DFT results

Task: estimate the r2SCAN result for Sr2CuSi (P21/m).
Answer: energy release (−ΔE) on reactive uptake of N₂ 4.32 eV per molecule and N₂ mass uptake (step 1) 3.5 %

Task: estimate the r2SCAN result for Hf3InN (Pm-3m).
Answer: ΔH_f -0.80 eV per atom

Q: What does r2SCAN give for Li2MgGeTe4 (I-4)?
A: The volume per atom is 31.5 Å3/atom.

Task: estimate the r²SCAN+rVV10 result for the (110) surface of Ga2SiSe (I-42d).
Answer: surface energy 0.84 J/m²

Task: estimate the a Pourbaix diagram (r²SCAN, with tabulated energies of ions and oxides) result for tetragonal NaLaTa₂O₇ (I4̄m2) (pH: 7).
Answer: aqueous decomposition free energy ΔG_pbx at 1.23 V and pH 7 0.10 eV per atom, proportion of atoms other than O and H forming aqueous or gaseous species at 1.23 V and pH 7 33 % and volume of oxygen-bearing solid decomposition products relative to the original volume at 1.23 V and pH 7 0.7

Task: estimate the HSE06 result for tetragonal KLiSe (P4/nmm).
Answer: computed minimum vertical gap between the valence and conduction bands 3.64 eV

Q: What does HSE06 give for trigonal Ag₂GaAlO₄ (P3̄m1)?
A: The computed minimum vertical gap between the valence and conduction bands is 3.79 eV.

Task: estimate the the RPA on formation and cohesion (on r²SCAN's orbitals) result for orthorhombic ZrNiIr (Imma).
Answer: cohesive energy in the random-phase approximation 6.45 eV per atom

Task: estimate the HSE06 result for tetragonal K₂Na₄Co₂O₅ (P4₂/mnm).
Answer: computed minimum vertical gap between the valence and conduction bands 3.31 eV

Task: estimate the r2SCAN result for monoclinic La₂IrO₆ (P2₁/c).
Answer: ΔH_f -2.48 eV per atom

Task: estimate the r2SCAN result for monoclinic LiBeH₃ (C2).
Answer: D_calc 0.69 g/cm^3, ΔE vs. competing phases 12 meV atom⁻¹ and cohesive energy (E_coh) 2.74 eV per atom

Task: estimate the LDA result for orthorhombic ScCoSi (Pnma).
Answer: volume per atom 13.7 Å3/atom

Task: estimate the r2SCAN result for Zr6Cu7Zn16 (Fm-3m).
Answer: ΔH_f -0.28 eV per atom

Task: estimate the r2SCAN result for the orthorhombic FePd₄Pt₅ (1 3 1) surface (Cmmm).
Answer: surface energy 1.82 J/m²

Task: estimate the r2SCAN result for the monoclinic Fe₆GeB₂ (1 1 0) surface (C2/m) (another cut).
Answer: surface energy 2.03 J/m²

Q: What does r2SCAN give for the (104) surface of Sc4FeAl3 (P4/mmm)?
A: The E_vac − E_F is 3.78 eV.

Q: What does r2SCAN give for the (10-14) surface of Ho2Th (R-3m)?
A: The surface energy is 1.08 J/m².

Q: What does diffusion Monte Carlo on cohesion (with LDA's fixed nodes, against r²SCAN) give for BaMgF4 (Cmc21)?
A: The diffusion Monte Carlo correction to the cohesive energy is -0.06 eV per atom.

Task: estimate the r2SCAN result for the (110) surface of Ra3Bi2O6 (I4/mmm) (remark: perhaps lowered by a distortion).
Answer: surface energy 0.41 J/m²

Q: What does diffusion Monte Carlo on cohesion (with LDA's fixed nodes, against r²SCAN) give for rhombohedral Sr₂Ca(PO₄)₂ (R3̄m)?
A: The diffusion Monte Carlo correction to the cohesive energy is -0.06 eV per atom.

Task: estimate the r2SCAN result for the (101) surface of Ca5MnO6 (C2/m).
Answer: surface energy 0.76 J/m²

Task: estimate the PBEsol result for the cubic Co₂MnSn (3 1 1) surface (Fm3̄m).
Answer: surface energy 2.16 J/m²

Task: estimate the r2SCAN result for monoclinic LiSbS₂ (C2/c).
Answer: B_0 31 GPa

Task: estimate the r2SCAN result for the (100) surface of Ti6PtGa (Pm-3).
Answer: surface energy 2.00 J/m²

Task: estimate the the RPA on formation and cohesion (on r²SCAN's orbitals) result for L12 MnPt₃ (Pm3̄m) (remark: from α-Mn).
Answer: RPA formation energy -0.51 eV per atom

Q: What does r2SCAN give for Hf3WN4 (Pm-3m)?
A: The computed band gap is 0.00 eV.

Q: What does r²SCAN+U give for 3R-YCuO₂?
A: The ΔH_f is -2.67 eV per atom.

Task: estimate the r2SCAN result for the cubic CoAl₂ (3 3 1) surface (Fd3̄m) (no spin).
Answer: surface energy 1.98 J/m²

Task: estimate the GW (G0W0@r²SCAN) result for orthorhombic KNaSe₃ (Cmc2₁) (start: r²SCAN).
Answer: computed band gap 1.98 eV

Task: estimate the r²SCAN, of the electrons alone, at long wavelengths result for orthorhombic Ba₂GeS₄ (Pnma).
Answer: refractive index 2.221 and birefringence δ 0.108

Q: What does PBEsol+DMFT at 600 K with a fixed double counting, paramagnetic give for monoclinic Sr₂Ru₃O₈ (C2/m) (double counting: fixed, bands: pbesol, kelvin: 600)?
A: The DMFT gap in the paramagnetic phase is 0.0 eV, the maximum persistent local moment μ_loc (one Cartesian component, paramagnetic DMFT) is 1.27 μB and the largest single-axis instantaneous local moment from dynamical mean-field theory is 1.853 μB.

Q: What does r²SCAN+U give for inverse spinel MgGa₂O₄ (Imma)?
A: The B_0 is 197 GPa.
In the lab, MgGa2O4 (spinel, Fd-3m) shows a bulk modulus of 192 GPa (single crystal, 298 K, calculated from measured stiffnesses).